Crystal & Space group & System & measured & Method & Result \\
\hline
NbSe$_4$ & P4/mcc & (100) facet & - & r2SCAN & surface energy σ 0.1 J m-2 \\
Cu3FeGaRh3O9 & P3m1 & - & - & r²SCAN+U+rVV10 & stabilization energy of the most stable spin configuration found, collinear or not, relative to the trial's own configuration 0.0 meV per magnetic atom; energy gain of noncollinear order at fixed geometry 1.2 meV per magnetic atom; noncollinear stabilization energy relative to the most stable collinear configuration 0.0 meV per magnetic atom; E$_{FM}$ − E$_{min}$ (minimum over collinear and non-collinear orders) 14 meV per magnetic atom \\
Cr2O(SO4)2 & C2/c & - & - & r²SCAN+U & enthalpy of formation -1.7 eV/atom \\
Cu$_3$VO$_6$ & P$\bar{1}$ & - & - & r2SCAN & maximum on-site magnetic moment 0.85 μB; volume magnetization μ$_{0M}$ 0.00 T \\
Be3N2 & Pnma & - & - & r2SCAN & net magnetic moment μ 0.0 μB/atom \\
beta-SrCN2 & R-3m & - & - & r2SCAN & ρ 3.08 g/cc; signed distance to the hull of all other phases (positive above) -415 meV atom⁻¹; cohesive energy per atom 5.73 eV/atom \\
MgIn2Ga & Cmce & - & - & r2SCAN & net magnetic moment μ 0.0 μB/atom \\
MgZnO$_2$ & P3m1 & - & - & derived from AFQMC on cohesion (with the RPA's size correction) & cohesive energy gain due to electron correlation 1.52 eV/atom \\
Ge2SeS & Pmc21 & - & - & r²SCAN+rVV10 & minimum optical phonon frequency at q = 0 39 cm-1; highest phonon frequency at Γ with the non-analytical term correction 323 cm-1 \\
Mn$_2$Te$_2$Se & P$\bar{3}$m1 & - & - & r²SCAN+rVV10 & ρ 6.25 g/cc; signed distance to the hull of all other phases (positive above) 10 meV atom⁻¹; cohesive energy per atom 3.53 eV/atom \\
La$_2$CuO$_4$ & Cmce & - & volume 13.58 Å³/atom (diffraction) & r2SCAN & mean atomic volume 14 Å3/atom \\
Sc$_2$ZrO$_5$ & C2/c & - & - & r2SCAN & calculated direct band gap 4.02 eV \\